Calculated properties

According to r2SCAN meta-GGA, SnFeMn2 (Imm2) has a maximum spin moment within an atomic sphere of 3.73 μB.

At the r2SCAN meta-GGA level, IrCaSr2O6 (I4/m) shows a maximum spin moment within an atomic sphere of 1.17 μB. As measured, IrCaSr2O6 (P21/c) has an ordered moment of 1.33 μB (for Ir, by neutron diffraction).

According to r2SCAN meta-GGA, Ir2CoCa2 (Immm) has a maximum spin moment within an atomic sphere of 1.92 μB.

According to r²SCAN+U, Ti2CaO4 (Pmmn) has a maximum spin moment within an atomic sphere of 0.65 μB and an energy by which the best altermagnetic configuration is favored over the best non-altermagnetic one of -8.8 meV per magnetic atom.